Simulation summary

- theta-TaN [P-6m2], +2.4% biaxial strain in the (0001) plane, other dimensions held: PBE (remark: without LO-TO splitting) highest optical phonon frequency at Γ 482 cm⁻¹
- ordered Sn0.4375Ge0.125Si0.4375 [P3m1, trigonal]: PET-MAD-S 1.6 (machine-learned potential) lowest ω_opt(Γ) (< 0 if imaginary) 20.10 cm⁻¹
- LiNbS2 [P-6m2, hexagonal]: SevenNet-0 (machine-learned potential) V/N 16.0 Å³/atom; vs measured: LiNbS2 (P63/mmc): volume 15.49 Å³/atom (diffraction)
- ordered SnS1.5Se0.5, two-dimensional structure: r2SCAN+rVV10 (remark: doubtful: it includes the strain energy of another functional's geometry) enthalpy of formation -0.47 eV per atom
- ZrHf3C3Sn [P3m1, trigonal], 6 GPa: PBEsol V/N 16.4 Å³/atom
- NbOS, two-dimensional structure, both in-plane lattice constants changed by -2.4%: r2SCAN (remark: doubtful) E_vac − E_F 6.05 eV
- Fe2Co3Ni3 [P4mm], -0.75% uniaxial strain along [110]: MEAM (force field) V/N 11.2 Å³/atom
- Ge2Bi2Te5 [Cm, monoclinic], (010) in-plane biaxial strain of +2%: optB88-vdW V/N 36.1 Å³/atom
- Ti3Sb [Pm-3n], -1.6% uniaxial strain along [001]: PBE DOS within ~0.2 eV of E_F 1.690 states/eV per atom, energy difference ΔE with respect to the unstrained lattice 2.284 meV per atom, uniaxial stress (+ tensile, − compressive) -2.575 GPa
- AuAlAsI [R3m, rhombohedral], (0001) in-plane biaxial strain of +0.8%: PBE strain perpendicular to the (0001) plane -0.532 %
- TaMoCSi [R3m, rhombohedral], (0001) in-plane biaxial strain of +1.6%: r2SCAN V/N 13.7 Å³/atom
- ZnNiFe4O8 [R3m, rhombohedral]: PBEsol (remark: doubtful: the cells may be in different spin or electronic states, so their differences needn't come from the stated change) DOS within ~0.4 eV of E_F 0.636 states/eV per atom, DOS spin polarization near E_F -93.19 %, largest on-site spin moment 3.363 μ_B
- Al2Ge2O5 [P-3m1, trigonal]: HSEsol calculated band gap E_g 0.53 eV
- Sr2BiNbO6 [P4/mmm, tetragonal]: TPSS DOS within ~0.2 eV of E_F 0.129 states/eV per atom
- ordered CsTa0.5Nb0.5O3 [Fm-3m, cubic]: MACE-MPA-0 (machine-learned potential) VRH shear modulus G 106.4 GPa, E_Hill 263.1 GPa, single-crystal elastic constant C11 310.5 GPa, single-crystal elastic constant C12 94.12 GPa, single-crystal elastic constant C44 105.3 GPa, ν (Hill average) 0.236
- Pb6S3SeTe2 [C2/m, monoclinic], (100) in-plane biaxial strain of +1%: HSE03 calculated lowest direct bandgap 0.919 eV